Calculated properties

r2SCAN predicts that Y2CoNi4Si3 [P-4m2] (at 6 GPa) has a magnetic moment of 0.24 Bohr magnetons per atom.
r2SCAN predicts that Sc3CoIn2 [P4/mmm] (P = 15 GPa) has a magnetic moment of 0.03 Bohr magnetons per atom.
rev-vdW-DF2+U gives FeMoO4Cl [P4/nmm] a magnetic moment of 0.00 Bohr magnetons per atom.
MS1 gives TiFeN [P4/nmm] (spins up-up-down-down) a magnetic moment of 0.00 Bohr magnetons per atom.
N12 gives FePt5 [Cmmm] (spins alternating (110) planes) a magnetic moment of 0.00 Bohr magnetons per atom.
PBEsol predicts that Fe5Pt2PdNi2 [P4/mmm] ((100) biaxial strain, ε∥ = +2.4%, ε⊥ = 0) has a magnetic moment of 1.64 Bohr magnetons per atom.
HSE06 predicts that Zr3VTa6Si8 [P1] has a magnetic moment of 0.12 Bohr magnetons per atom.
r2SCAN gives hexagonal FeGe [P6/mmm] (+0.8% uniaxial strain along [11-20]) a magnetic moment of 1.12 Bohr magnetons per atom. As measured, unstrained FeGe (cubic B20, P213) has a saturation moment per atom of 0.5 μB.
PBEsol gives MnRh2WO8 [Cmmm] ((100) biaxial strain, ε = -2.4%) a magnetic moment of 0.22 Bohr magnetons per atom.
r2SCAN+rVV10 gives O [P42/mnm] a magnetic moment of 1.00 Bohr magnetons per atom.
WC gives Ni7Cu2 [C2/m] a magnetic moment of 0.40 Bohr magnetons per atom.
HSE06 gives CmO2 [Fm-3m] ((111) biaxial strain, ε = -0.5%) a magnetic moment of 2.00 Bohr magnetons per atom.
PBEsol predicts that BaMoSe3 [P63/mmc] (P = 4 GPa) has a magnetic moment of 0.24 Bohr magnetons per atom.
BEEF-vdW gives MgFePd6 [I4mm] a magnetic moment of 0.57 Bohr magnetons per atom.
HISS predicts that MnFeNi4Ga2 [P4/mmm] (remark: doubtful: it relaxed to a cell whose proportions differ from the given one's by over 8%) has a magnetic moment of 1.18 Bohr magnetons per atom.
r2SCAN predicts that Gd4SnPTe2 [Cmmm] (ordered, space group P2/m, 62% unlike pairs) has a magnetic moment of 3.55 Bohr magnetons per atom.